DFT results

Calculations on Cd5S2SeTe2 in R3m with Stillinger-Weber (force field) (remark: without LO-TO splitting) yield a highest-frequency Γ mode without LO–TO splitting of 355 cm^-1.

Calculations on an orthorhombic ordered Cd0.5Hg0.5S(100) slab in Pmn2_1, No. 31 (4.2 Å film) with HSE06@PBE yield a calculated energy band gap of 2.77 eV.

With PBEsol, we obtain for neutral antisite As on the Sb sublattice in monoclinic SbAs4 in C2/m, No. 12 (30-atom cell) an electronic density of states near the Fermi level (within about 0.4 eV) of 0.144 states/eV per atom.

Calculations on cubic Ba2YTaO6 in Fm-3m, No. 225 with PBEsol yield a mean atomic volume of 14.9 Å³ per atom.

Calculations on a rhombohedral HfTa(11-20) slab in R-3m, No. 166 (7.6 Å film) with PBEsol yield a mean nearest-neighbor separation of 2.867 angstrom, a slab thickness between the outermost nuclei of 6.115 angstrom and a smallest interatomic separation of 2.729 angstrom.

With MACE-MPA-0+D3(BJ) (machine-learned potential), we obtain for triclinic H5AsP2O10 in P-1, No. 2 a bulk modulus B0 of 36 GPa.

Calculations on a neutral W vacancy in monoclinic SrWO4 in C2/c, No. 15 (24-atom cell) with r2SCAN (remark: doubtful) yield a largest atomic spin magnetic moment of 1.291 μB.

Calculations on orthorhombic Y2Sc4InGaN8 in Fmm2, No. 42 with PET-OMat-S (machine-learned potential) yield an isotropic aggregate VS of 4.177 km/s and a θD from elastic constants of 595.4 K.

Calculations on P substituting for O (site 1 of 5) in In2GeSiO7 in Cm (1 in 21) with WC yield a total magnetization of the cell of 1 μB and a largest atomic spin magnetic moment of 0.556 μB.

With LDA, we obtain for a neutral O vacancy (site 1 of 3) in HfTi3O8 in Cmmm (24-atom cell, from the pure elements) (remark: doubtful: it includes the strain energy of another functional's geometry) a defect formation energy of 5.06 eV.

Calculations on Si on the Ga site (site 5 of 5) in trigonal ordered Ga0.625Al0.375As in P3m1, No. 156 (1 in 15) with PBE+D3 (remark: doubtful: it includes the strain energy of another functional's geometry) yield a substitution energy E_sub of 1.22 eV.

Calculations on the (001) surface of CoFe in Imma (11.9 Å film) with LDA yield a work function of 4.87 eV.

With revTPSS, we obtain for tetragonal WGe2 in I4/mmm, No. 139 an electronic density of states near the Fermi level (within about 0.4 eV) of 0.275 states/eV per atom.

Calculations on monoclinic Eu3Zn6As4P2 in C2/m, No. 12 with MACE-MPA-0 (machine-learned potential) yield an isotropic aggregate VS of 2.275 km/s and a θD from elastic constants of 271.8 K.

With vdW-DF-C09, we obtain for hexagonal HfMoN2 in P-6m2, No. 187 an electronic density of states near the Fermi level (within about 0.2 eV) of 0.613 states/eV per atom and a mean Fermi speed of 2.851 10⁵ m/s.

Calculations on neutral antisite As on the P sublattice in monoclinic ordered GaP0.4As0.6 in Cm, No. 8 (30-atom cell, from the pure elements) with PBEsol yield a defect formation energy of 0.18 eV.

Calculations on a tetragonal Ag4WO4(001) slab in I4/mmm, No. 139 (4.8 Å film) with LDA yield a CBM depth below vacuum of 4.17 eV.

Calculations on an orthorhombic CsI3(001) slab in Pnma, No. 62 (10.5 Å film) with HSE06 yield a calculated min. direct gap of 2.840 eV. Experimentally, bulk CsI3 (Pnma) has a band gap of 1.79 eV (single crystal).

With r2SCAN, we obtain for a rutile GeO2(101) slab (9.7 Å film) a CBM depth below vacuum of 5.43 eV.

With PBEsol, we obtain for an InSb(110) slab (6.9 Å film) a CBM depth below vacuum of 4.48 eV. In the lab, it shows an electron affinity of 4.59 eV (single crystal, (110) face, photoelectric threshold minus gap).

With HSE03, we obtain for the (010) surface of SiO2 in Pna21 (14.3 Å film) a calculated min. direct gap of 5.187 eV. When bulk SiO2 (P42/mnm) is measured, the optical gap is 8.75 eV (single crystal, 290 K, optical absorption threshold).

Calculations on P on the Br site in a sheet of Y2C2IBr (1 in 4) with SevenNet-0 (machine-learned potential) yield a substitution energy E_sub of 3.07 eV.

With PBE, we obtain for monoclinic HfTi2N3 in P2/m, No. 10 an electronic density of states near the Fermi level (within about 0.4 eV) of 0.418 states/eV per atom, a Voigt–Reuss–Hill shear modulus of 170.2 GPa, an aggregate Young's modulus Y (VRH) of 419.9 GPa and a Poisson's ratio (Voigt–Reuss–Hill average) of 0.233.

Calculations on Mg2Cd2ZnS3Se2 in P1 with TASK yield a harmonic average of the effective mass of holes over crystal directions of 0.791 mₑ.